r2SCAN run on fluorite-type AuIn₂, uniaxial strain ∥ [001]: +1% finished: room-temperature resistivity = 8.0 μΩ·cm [measured: unstrained AuIn2 (Fm-3m): resistivity 6.3 μΩ cm (273 K)]
PBEsol run on cubic elemental rubidium [Im3̄m] finished: room-temperature resistivity = 14.0 μΩ·cm [measured: resistivity 12.84 μΩ cm (293.15 K)]
PBEsol run on rocksalt scandium monoantimonide, external pressure of 1.5 GPa finished: room-temperature resistivity = 14.4 μΩ·cm
PBEsol run on C54 titanium disilicide [Fddd], uniaxial strain ∥ [010]: -0.75% finished: room-temperature resistivity = 10.6 μΩ·cm [measured: TiSi2 (Fddd): resistivity 18 μΩ cm (bulk material, depends strongly on preparation)]
r2SCAN run on HfNbCN [P3m1] finished: room-temperature resistivity = 26.0 μΩ·cm
r2SCAN run on cubic nickel disilicide [Fm3̄m], external pressure of 6 GPa finished: room-temperature resistivity = 11.1 μΩ·cm [measured: NiSi2 (Fm-3m) at ambient pressure: resistivity 50 μΩ cm (approximate value, silicide formed at 750 C)]
r2SCAN run on B2 MgAg [Pm-3m], +4.5% biaxial strain in the (001) plane, other dimensions held finished: room-temperature resistivity = 5.2 μΩ·cm [measured: unstrained MgAg (Pm-3m): resistivity 4.873 μΩ cm]
r2SCAN run on L12 In₃Y finished: room-temperature resistivity = 13.2 μΩ·cm [measured: resistivity 8 μΩ cm (single crystal, 295 K, four-wire resistance)]
PBEsol run on orthorhombic C₄MoRuW₂ [Pmm2] finished: room-temperature resistivity = 23.8 μΩ·cm
PBEsol run on Na2F [P-3m1] finished: room-temperature resistivity = 7.2 μΩ·cm
r2SCAN run on ZnIn2 [Fm-3m] finished: room-temperature resistivity = 8.4 μΩ·cm
PBEsol run on tetragonal Hf₂N₄TiZr [I4̄m2] finished: room-temperature resistivity = 18.6 μΩ·cm
r2SCAN run on AuCu3-type Sn₃Y [Pm3̄m] finished: room-temperature resistivity = 27.0 μΩ·cm
r2SCAN run on rocksalt titanium monocarbide, (001) plane strained biaxially by -1.2% finished: room-temperature resistivity = 11.0 μΩ·cm [measured: unstrained TiC (face-centred cubic, Fm-3m): resistivity 68 μΩ cm (298 K)]
r2SCAN run on delta′-Al₃Li [Pm3̄m] finished: room-temperature resistivity = 4.7 μΩ·cm
PBEsol run on tetragonal CN₂Nb₄ [I4/mmm] finished: room-temperature resistivity = 34.0 μΩ·cm
PBEsol run on MoPd3 [I4/mmm] finished: room-temperature resistivity = 14.9 μΩ·cm
r2SCAN run on rock-salt HfC [Fm-3m], at 16 GPa finished: room-temperature resistivity = 10.6 μΩ·cm [measured: HfC (rock salt, Fm-3m) at ambient pressure: resistivity 45 μΩ cm]
PBEsol run on trigonal C₃Si₂Ta [P3m1] (remark: doubtful) finished: room-temperature resistivity = 151.6 μΩ·cm
r2SCAN run on iridium, (001) plane strained biaxially by +3% finished: room-temperature resistivity = 6.3 μΩ·cm [measured: unstrained Ir (ccp, Fm-3m): resistivity 4.71 μΩ cm (273 K)]
PBEsol run on omega-phase titanium finished: room-temperature resistivity = 50.6 μΩ·cm [measured: Ti (P63/mmc): resistivity 43 μΩ cm (295 K)]
PBEsol run on Os [P63/mmc], +1.6% biaxial strain in the (0001) plane finished: room-temperature resistivity = 7.8 μΩ·cm [measured: unstrained Os (hcp, P63/mmc): resistivity 9.1 μΩ cm (polycrystal, 295 K)]
PBEsol run on rock-salt TiN [Fm-3m], +1% biaxial strain in the (110) plane, other dimensions held finished: room-temperature resistivity = 15.8 μΩ·cm [measured: unstrained TiN (rock-salt, Fm-3m): resistivity 25 μΩ cm]
r2SCAN run on AlB2-type yttrium diboride [P6/mmm], +2% [112̄0] uniaxial strain, lateral dimensions fixed finished: room-temperature resistivity = 15.9 μΩ·cm [measured: unstrained YB2 (P6/mmm): resistivity 39 μΩ cm (298 K)]
r2SCAN run on tetragonal GeSiV [I4mm], at the lattice parameters of WGeSi finished: room-temperature resistivity = 15.3 μΩ·cm
r2SCAN run on CsCl-type ruthenium monoaluminide finished: room-temperature resistivity = 6.9 μΩ·cm [measured: resistivity 14.3 μΩ cm (polycrystal, 300 K, van der Pauw)]
PBEsol run on trigonal CNNbV [P3m1] finished: room-temperature resistivity = 24.7 μΩ·cm
PBEsol run on hexagonal rhenium diboride [P6₃/mmc] finished: room-temperature resistivity = 5.8 μΩ·cm
PBEsol run on cubic NbZn₂ [Fd3̄m], at the lattice parameters of ZrZn₂ finished: room-temperature resistivity = 34.9 μΩ·cm
r2SCAN run on cubic metallic lithium [Im3̄m], biaxially strained by +1.6% in the (001) plane, cell otherwise fixed finished: room-temperature resistivity = 9.7 μΩ·cm [measured: unstrained Li (Im-3m): resistivity 9.28 μΩ cm (polycrystal, 293 K, handbook value)]
PBEsol run on fluorite-type platinum dialuminide [Fm3̄m], external pressure of 1.5 GPa finished: room-temperature resistivity = 6.7 μΩ·cm
r2SCAN run on cubic Mo₂NbW [Fm3̄m] finished: room-temperature resistivity = 5.1 μΩ·cm